DFT results

Y2FeAu (P4/mmm), +0.75% biaxial strain in the (001) plane by DFT (PBEsol) → mean density of states in a window of roughly ±0.2 eV centred on EF 1.059 states/eV per atom, Fermi velocity averaged over the Fermi surface 3.257 10⁵ m/s, spin polarization near the Fermi level -34.51 %, magnetocrystalline anisotropy energy per unit volume (positive values favor an easy axis) -1.862 MJ/m³, μ_orb of the most magnetic element 0.058 μ_B, average in-plane stress (tensile positive) 0.562 GPa
CsZnP (P-6m2), -2.4% [1-100] uniaxial strain by vdW-DF2 → volume per atom 30 Å3/atom
NbIrSi (Pnma) by optB88-vdW → mean density of states in a window of roughly ±0.4 eV centred on EF 0.399 states/eV per atom
Cu2HPTe4 (P1) by HSE06 hybrid DFT (remark: doubtful) → calculated direct gap Eg,dir 0.450 eV
CrFe3 (R-3m) by WC → mean density of states in a window of roughly ±0.2 eV centred on EF 1.139 states/eV per atom, Fermi velocity averaged over the Fermi surface 3.027 10⁵ m/s, spin polarization near the Fermi level 21.89 %, max. atomic spin moment ms 1.973 μ_B
orthorhombic inverse perovskite Sr3SiO, +2.25% [100]/[010] shear strain by HSE06 hybrid DFT → calculated E_gap 0.8 eV; vs experiment: unstrained Sr3SiO (Pnma): band gap 0.84 eV (powder, diffuse reflectance)
TlLiHgTe2 (I-4m2) by r2SCAN meta-GGA → volume per atom 30 Å3/atom
SrPb2Se3 (Immm) by HSE06 hybrid DFT → volume per atom 30 Å3/atom
C28H30O2S2 (P-1), at 4 GPa by rVV10 (remark: doubtful: the cell isn't fully relaxed; without LO-TO splitting) → highest-frequency Γ mode without LO–TO splitting 3161 1/cm
Ca3SeO6 (R-3) by r2SCAN meta-GGA → calculated direct gap Eg,dir 3.794 eV
ScPt6Ga (P4/mmm) by HSE06 hybrid DFT → bulk modulus B0 228 GPa
Ba2IrO4 (I4/mmm) by DFT-LDA → E_f -2.3 eV per atom
SnO2 (Fd-3m), +1.5% shear strain between [110] and [001] by r2SCAN meta-GGA → total energy per atom referenced to zero strain 0.810 meV atom⁻¹, shear stress σs 1.161 GPa
LuRuZn4 (F-43m) by r2SCAN meta-GGA → volume per atom 15 Å3/atom
GaBiS2 (C2/c) by MACE-MPA-0 (machine-learned potential) (remark: doubtful: this method may have relaxed the cell to another structure than the given one) → bulk modulus B0 73 GPa
AlB4N5 (I-4) by HSE06 hybrid DFT → calculated direct gap Eg,dir 6.088 eV, hole effective mass mh* harmonically averaged over directions 0.562 m_e
La4Ni3PtO10 (P-1) by HSE06 hybrid DFT → E_f -2.5 eV per atom
CdIn2SiO6 (R3), +4.5% [0001] uniaxial strain by r2SCAN meta-GGA → hole effective mass mh* harmonically averaged over directions 2.285 m_e, total energy per atom referenced to zero strain 14.57 meV atom⁻¹, uniaxial stress (tension positive) 9.574 GPa
MnPt7 (I4/mmm) by N12 → magnetic moment per atom 0.6 μ_B/atom
Rh2MnIn (P4/mmm), ↑↑ spin arrangement by AM05 → max. atomic spin moment ms 3.506 μ_B
Mg2GeO4 (I-42d) by rigid-ion Morse (force field) → volume per atom 12 Å3/atom; vs experiment: Mg2GeO4 (Fd-3m): volume 10.01 Å³/atom (diffraction)
NiAs-type BeSe by DFT-LDA → electron effective mass 0.42 m_e
InGa3PAs3 (P3m1) by r2SCAN meta-GGA → E_f -0.4 eV per atom
FeCoB2 (Amm2) by DFT (PBEsol) → mean density of states in a window of roughly ±0.4 eV centred on EF 0.750 states/eV per atom, spin polarization near the Fermi level -16.64 %, max. atomic spin moment ms 0.795 μ_B
CaLaIr4As4 (P4/mmm), +1.5% biaxial strain in the (001) plane by r2SCAN meta-GGA → length of lattice vector a 4.104 angstrom, c-axis lattice parameter 11.64 angstrom, theoretical density 10.57 g/cm³, average nearest-neighbor distance 2.631 angstrom, shortest Ca–neighbor distance in the first coordination shell 3.269 angstrom, longest center-to-vertex distance in the Ca coordination polyhedron 3.528 angstrom
La2Au6Al (P-3m1), +0.8% uniaxial strain along [0001] by HSE06 hybrid DFT → calculated E_gap 0.0 eV
In2Zr2Se3S3 (Pm), (001) biaxial strain, ε = +2% by r2SCAN meta-GGA → volume per atom 26 Å3/atom
InAsS3Se (P1), at the lattice parameters of InPS3Se by HSE06 hybrid DFT → calculated direct gap Eg,dir 3.089 eV, modulus of rigidity (Hill average) 11.23 GPa, modulus of elasticity (Hill average) 28.82 GPa, νH 0.283, longitudinal sound speed in the polycrystalline material 3.101 km s⁻¹, transverse sound velocity vt of the polycrystalline aggregate 1.707 km s⁻¹
Cr2Mn3Al (P4/mmm), under an applied pressure of 2.5 GPa by r2SCAN meta-GGA → ΔV/V0 -0.961 %
monoclinic AlNbO4, -1.6% [010] uniaxial strain by DFT (PBEsol) → hole effective mass mh* harmonically averaged over directions 2.768 m_e, total energy per atom referenced to zero strain 2.825 meV atom⁻¹, uniaxial stress (tension positive) -4.609 GPa
HfSnS4 (P-3m1), at the lattice parameters of HfTiS4 by r2SCAN+D3(BJ) (remark: doubtful) → hole effective mass mh* harmonically averaged over directions 1.955 m_e
PtAu2AgIn2 (R3m) by HSE06 hybrid DFT → volume per atom 21 Å3/atom